Zn2MnLa in P4/mmm (spin-unpolarized) was studied in PW91 (remark: doubtful: it includes the strain energy of another functional's geometry), where its energy referenced to the solution from a ferromagnetic initial guess equals 953.9 meV per Mn atom.

Experiment gives unstrained ZrO2 (Pca21) a volume of 11.28 Å³/atom (diffraction). Within GGA-PBEsol, ZrO2 in Pca21 (-1% biaxial strain in the (100) plane) is found to have a V/N of 11.1 A^3/atom.

VWO5 in Pmn21 (-1.2% biaxial strain in the (001) plane) was studied in MACE-MPA-0 (machine-learned potential), where its strain-induced change in total energy equals 3.590 meV per atom and its average in-plane stress (σ_xx + σ_yy)/2 (tensile > 0) equals -3.693 GPa.

HfZr3C4 in C2/m (+1.5% biaxial strain in the (010) plane) was studied in GGA-PBE, where its longest Zr–X distance (X = first-shell neighbor) equals 2.395 Å and its out-of-plane strain normal to (010) equals -0.758 %.

IrCu6Al in R-3m (-2% biaxial strain in the (0001) plane) was studied in r²SCAN, where its average DOS within approximately ±0.2 eV of the Fermi level equals 0.481 states/eV per atom, its strain-induced change in total energy equals 11.26 meV per atom and its average in-plane stress (σ_xx + σ_yy)/2 (tensile > 0) equals -7.143 GPa.

Within GGA-PBE, Al8NbTa2Ti in Imm2 (remark: doubtful: it includes the strain energy of another functional's geometry) is found to have a formation energy per atom of -0.30 eV atom⁻¹.

Within rev-vdW-DF2, ZrTaNb2N4 in P3m1 is found to have an average DOS within approximately ±0.2 eV of the Fermi level of 0.266 states/eV per atom.

Within GGA-PBE, BaTiO3 (barium metatitanate) in I4/m (remark: doubtful) is found to have a directionally averaged hole effective mass (harmonic mean) of 2.526 mₑ.